{"formula": "trigonal KSrRhF6", "sg": "No. 149", "case": "(11-20) in-plane biaxial strain of +0.5%", "xc": "LDA", "energy difference ΔE with respect to the unstrained lattice [meV/atom]": 0.152, "⟨σ∥⟩ (tension positive) [GPa]": 0.302}
{"formula": "tetragonal ordered Cs0.5Rb0.5LiSe", "sg": "No. 99", "xc": "SG4", "elastic stiffness constant C13 [GPa]": 12.69, "elastic stiffness constant C33 [GPa]": 25.87, "elastic stiffness constant C44 [GPa]": 10.00, "isotropic Poisson ratio (VRH)": 0.234, "polycrystalline longitudinal sound velocity [km/s]": 3.037, "isotropic aggregate VS [km/s]": 1.790}
{"formula": "tetragonal Pb6CdS7", "sg": "No. 139", "xc": "r2SCAN", "CBM effective mass [m₀]": 0.26}
{"formula": "tetragonal TiCuGe", "sg": "No. 129", "case": "in the ZrCuGe lattice", "xc": "r2SCAN", "calculated band-gap energy [eV]": 0.00}
{"formula": "BaSrNi2Si2", "sg": "P4mm", "xc": "r2SCAN", "bulk elastic modulus [GPa]": 28}
{"formula": "tetragonal Ba2Ag2SeTeBr2", "sg": "No. 99", "xc": "PBEsol", "CBM effective mass [m₀]": 0.33}
{"formula": "rhombohedral MnFe2Pt", "sg": "No. 166", "case": "in the MnFe2Ni lattice", "xc": "HSE06", "magnetic moment [μ_B/atom]": 2.54}
{"formula": "rhombohedral Zn3In2Se6", "sg": "No. 146", "xc": "r2SCAN", "directionally averaged hole effective mass (harmonic mean) [m₀]": 0.390, "VRH shear modulus G [GPa]": 22.11, "Young's modulus (Voigt–Reuss–Hill average) [GPa]": 56.65, "elastic stiffness constant C11 [GPa]": 75.66, "elastic stiffness constant C12 [GPa]": 32.53, "elastic stiffness constant C13 [GPa]": 20.54}
{"formula": "tetragonal AgCu2Pt", "sg": "No. 119", "xc": "r2SCAN", "near-Fermi-level density of states (DOS, window half-width ≈ 0.2 eV) [states/eV per atom]": 0.318, "direction-averaged Drude plasma frequency [eV]": 6.715, "basal-plane Drude plasma energy ħω_p [eV]": 6.753, "Drude ħω_p (c-axis component) [eV]": 6.639, "orientation-averaged ρλ product [10⁻¹⁶ Ω m²]": 9.659, "ab-plane ρ × λ [10⁻¹⁶ Ω m²]": 9.631}
{"formula": "tetragonal CaRh4P3", "sg": "No. 123", "xc": "LDA", "E_form [eV atom⁻¹]": -0.99}
{"formula": "cubic RuTe2", "sg": "No. 205", "case": "at p = 2 GPa", "xc": "PBEsol", "remark": "without LO-TO splitting", "highest optical phonon frequency at Γ [cm^-1]": 244, "measured": "RuTe2 (Pa-3) at ambient pressure: highest zone-centre phonon 247 cm⁻¹ (single crystal, 80 K, far-infrared reflectance peak)"}
{"formula": "fluorite-type NiSi2", "xc": "PBEsol+DMFT", "maximum long-time d-shell magnetic moment in the paramagnetic phase [μ_B]": 0.020, "instantaneous d-shell moment (maximum over sites) [μ_B]": 0.971, "m*/m_band": 1.060}
{"formula": "Rh5Ni", "sg": "P4/mmm", "xc": "BEEF-vdW", "lowest q = 0 optical phonon frequency ν_opt (minus sign if imaginary) [cm^-1]": 94.47}
{"formula": "HfZr4Se10", "sg": "P-3m1", "case": "+2% uniaxial strain along [11-20]", "xc": "rVV10", "mean atomic volume [Å³ per atom]": 26.3}
{"formula": "cubic LiPd2Si", "sg": "No. 225", "xc": "AM05", "remark": "without LO-TO splitting", "highest optical phonon frequency at Γ [cm^-1]": 451}
{"formula": "monoclinic ordered Cs2PtSTe0.5Se0.5", "sg": "No. 8", "xc": "PBEsol", "mean atomic volume [Å³ per atom]": 31.1}
{"formula": "monoclinic ordered Sc2S2Te0.5Se0.5", "sg": "No. 12", "xc": "PBEsol", "remark": "without LO-TO splitting", "highest optical phonon frequency at Γ [cm^-1]": 337}
{"formula": "rhombohedral ordered ZnS0.2Te0.8", "sg": "No. 160", "xc": "HSE06", "calculated band-gap energy [eV]": 1.44}
{"formula": "MnP-type PtGe", "sg": "No. 62", "xc": "r2SCAN+SOC", "E_form [eV atom⁻¹]": -0.43, "measured": "formation enthalpy -91 kJ/mol (by direct synthesis calorimetry)"}
{"formula": "hexagonal CaZnOTe", "sg": "No. 186", "xc": "PBEsol", "directionally averaged hole effective mass (harmonic mean) [m₀]": 0.295, "VRH shear modulus G [GPa]": 26.53, "Young's modulus (Voigt–Reuss–Hill average) [GPa]": 68.54, "elastic stiffness constant C11 [GPa]": 107.9, "elastic stiffness constant C12 [GPa]": 47.54}
{"formula": "alpha-AgGaO2", "sg": "No. 166", "xc": "r2SCAN+D3(BJ)", "E_form [eV atom⁻¹]": -1.44}
{"formula": "hexagonal ordered Rb0.5Cs0.5YS2", "sg": "No. 187", "xc": "PET-OMAD-S (machine-learned potential)", "mean atomic volume [Å³ per atom]": 27.1}
{"formula": "cubic ErNbAl4", "sg": "No. 216", "xc": "HSE06", "calculated band-gap energy [eV]": 0.00}
{"formula": "rhombohedral ordered Sr0.5Ca0.5F", "sg": "No. 166", "xc": "vdW-DF3-opt2", "near-Fermi-level density of states (DOS, window half-width ≈ 0.2 eV) [states/eV per atom]": 0.245}
{"formula": "gamma TiAl", "case": "strained +1.2% in shear between [001] and [110]", "xc": "PBEsol", "lowest q = 0 optical phonon frequency ν_opt (minus sign if imaginary) [cm^-1]": 270.3}
{"formula": "rhombohedral ordered Sn0.4Si0.4Ge0.2", "sg": "No. 160", "case": "under uniaxial strain of -1.6% in the [0001] direction", "xc": "HSE06", "mean atomic volume [Å³ per atom]": 26.0}
{"formula": "tetragonal BaFeCoP2", "sg": "No. 119", "xc": "rMS-RPBEl", "mean atomic volume [Å³ per atom]": 17.7}
{"formula": "LaRuCoAs2", "sg": "I-4m2", "xc": "HSE06", "elastic stiffness constant C33 [GPa]": 130.6, "elastic stiffness constant C44 [GPa]": 56.94, "isotropic Poisson ratio (VRH)": 0.272, "polycrystalline longitudinal sound velocity [km/s]": 4.990, "isotropic aggregate VS [km/s]": 2.794, "ΘD (elastic) [K]": 353.3}
{"formula": "trigonal SrCaNI", "sg": "No. 164", "case": "(0001) in-plane biaxial strain of -1%", "xc": "vdW-DF-cx", "calculated band-gap energy [eV]": 2.02}
{"formula": "rhombohedral ordered Hg0.2Zn0.8S0.2Se0.8", "sg": "No. 160", "xc": "HSE06", "lattice parameter along the a axis [angstrom]": 4.049, "unit-cell parameter c [angstrom]": 49.99, "crystallographic density Dx [g/cm³]": 5.684, "mean NN distance [angstrom]": 2.453}
{"formula": "hexagonal SrO", "sg": "No. 194", "case": "initial symmetry P63/mmc", "xc": "r2SCAN+D3(BJ)", "remark": "doubtful: it includes the strain energy of another functional's geometry", "energy difference ΔE vs. the rock salt (B1) structure [meV/atom]": 108.7}
{"formula": "cubic YZrInGa", "sg": "No. 216", "xc": "SOGGA", "E_form [eV atom⁻¹]": -0.40}